DFT results

- BiCuOTe in P4/nmm: DFT (r2SCAN) computed least direct gap 0.36 eV
- Ca2P2Se6 in P21/c: r²SCAN, without spin-orbit coupling, over all directions mean electron effective mass 1.55 m_e
- K3ThF7 in Cm: hybrid DFT (HSE06) computed least direct gap 8.22 eV
- Zn2Sn2SbP3 in C2, temperature: 300, mass of: Sb, mass: 31.0: Boltzmann equation in r²SCAN+rVV10, with Sb's mass set to 31 share of the lattice thermal conductivity that is tunnelling between modes at 300 K by the Boltzmann equation in r2SCAN, with one element's mass changed 0.29 %, share of the heat-carrying phonons' scattering that is by four-phonon collisions at 300 K by the Boltzmann equation in r2SCAN, with one element's mass changed 16.7 %, free path beyond which half of the heat is carried at 300 K by the Boltzmann equation in r2SCAN, with one element's mass changed 366.5 nm, lattice thermal conductivity along a at 300 K by the Boltzmann equation in r2SCAN, with one element's mass changed 28.84 W/(m K), lattice thermal conductivity along b at 300 K by the Boltzmann equation in r2SCAN, with one element's mass changed 26.04 W/(m K), lattice thermal conductivity along c at 300 K by the Boltzmann equation in r2SCAN, with one element's mass changed 28.92 W/(m K)
- Y5BiP4 in I4/m: r²SCAN+rVV10 formation energy -1.67 eV/atom
- Sc4RhAl3 in Im-3m: DFT (r2SCAN) density 4.08 g/cm³, energy above competing phases 38 meV/atom, cohesive energy 4.65 eV/atom, states at Fermi level 0.19 per eV per atom
- YbS2 in Fddd: r²SCAN+D4 volume 20.8 Å³/atom; vs measured: YbS2 (P4/nmm): volume = 19.06 Å³/atom (diffraction)
- MnRhGe4 in I4/mcm: DFT (r2SCAN) largest atomic moment 3.72 μB, magnetisation 0.00 T, size of the spin polarisation at Fermi level 0.00 %, lead of parallel spins over the best other order -147 meV per magnetic atom